Calculated properties

| Compound | Symmetry | Case | Functional | Remark | VBM depth below vacuum [eV] | measured |
|---|---|---|---|---|---|---|
| wurtzite MgTe | P63mc | (10-10) surface, 7.9 Å film | LAK | - | 6.13 | - |
| SnSSe | P3m1 | freestanding sheet, N = 2 layers | PBE+D3(BJ) | doubtful | 6.36 | - |
| arsenic(III) selenide | C2/m | freestanding sheet, N = 2 layers | PBE+D3(BJ) | - | 5.18 | - |
| zinc monoxide | - | slab cut parallel to the (100) plane, roughly 11 Å in thickness, outermost Zn sites occupied by Mg | HSEsol | - | 6.38 | - |
| (10-10)-oriented 2H-gallium monoarsenide surface | - | 13.8 Å thick layer | optB88-vdW | - | 4.99 | GaAs (F-43m): ionisation energy = 5.56 eV |
| GeBi2Te4 | - | S_Te defect (next to 3 Bi) in a sheet, 1 of 16 replaced | HSE06@PBE | doubtful | 4.96 | - |
| AgBiS2 | R-3m | (11-20) surface, 4.1 Å film | PBEsol | - | 5.36 | - |
| (001)-oriented orthorhombic strontium tin oxide surface | Pnma | 5.8 Å thick layer | PBE+D3 | - | 5.27 | SrSnO3 (Pnma): ionisation energy = 7.923 eV (film, 11 nm, in situ UPS) |
| (100)-oriented ferroelectric orthorhombic zirconium oxide surface | - | 7.9 Å thick layer | HSE06@PBE | - | 8.54 | - |
| (11-20)-oriented Ga2AlAs3 surface | P3m1 | 8.0 Å thick layer | HSE06@PBE | - | 5.50 | - |
| (11-20)-oriented CaCd2As2 surface | P-3m1 | 6.7 Å thick layer | PBE | - | 4.40 | - |
| Al5P2As3 | R3m | (11-20) surface, 4.0 Å film | PBEsol | - | 5.79 | - |
| BiSbSe3 | - | Va_Se× defect (next to 2 Bi and 1 Sb) in a sheet, supercell of 20 atoms | HSE06@PBE | - | 5.19 | - |
| (100)-oriented SnGeO4 surface | Cmmm | 12.9 Å thick layer | PBEsol | - | 8.00 | - |
| Ti2CO2 | I-4m2 | freestanding sheet, thickness 1 layer | optB88-vdW | - | 7.12 | - |
| (010)-oriented monoclinic KO3Cl surface | P21/m | 11.2 Å thick layer | PBE0@PBE | - | 8.19 | - |
| indium(II) sulfide | - | freestanding sheet | PBE | - | 6.34 | - |
| (11-20)-oriented Pb2SSe surface | R-3m | 8.5 Å thick layer | PBEsol | - | 4.66 | - |
| wurtzite InAs | P63mc | (10-10) surface, 3.8 Å film | LDA | - | 5.31 | InAs (F-43m): ionisation energy = 5.3 eV (photoemission threshold) |
| (100)-oriented Pb4Se3Te surface | C2/m | 21.4 Å thick layer | PBEsol | - | 5.13 | - |
| Sb2Te3 | - | sheet | HSE06@PBE | - | 4.95 | - |
| cadmium(II) sulfide | - | slab cut parallel to the (11-20) plane, approximately 8 Å thick | HSE06@PBE | - | 6.80 | - |
| CsNC | Amm2 | (010) surface, 17.2 Å film | LDA | - | 5.93 | - |
| BiSb3Se2Te4 | - | neutral Se vacancy (next to 2 Bi and 4 Sb) in a sheet, 20-atom cell | PBE0@PBE | - | 4.70 | - |
| (10-10)-oriented wurtzite gallium mononitride surface | P63mc | 8.4 Å thick layer | HSE06@PBE | - | 6.53 | GaN (P63mc): ionisation energy = 7.5 eV (p-type; sum of electron affinity and band gap) |
| (110)-oriented zinc blende cadmium monoxide surface | - | 9.0 Å thick layer | PBE | - | 5.60 | - |
| MnReS4 | P-1 | freestanding sheet, thickness 1 layer | PBE+D3(BJ) | - | 5.76 | - |
| Li2ClF | P4/mmm | (110) surface, 4.8 Å film | PBEsol | doubtful: the cells may differ in a second way, such as a distortion that only some of them made, so their differences needn't come from the stated change | 7.70 | - |
| InCu3O2 | R-3m | (0001) surface, 13.0 Å film | PBE+D3 | - | 4.28 | - |
| (010)-oriented MgSiSb2 surface | Pna21 | 9.0 Å thick layer | HSE06@PBE | - | 5.24 | - |
| (110)-oriented zinc blende SiGe surface | - | H-terminated 11.8 Å slab | LDA | - | 4.59 | - |
| Al4P3N | - | freestanding sheet | HSE06 | - | 5.73 | - |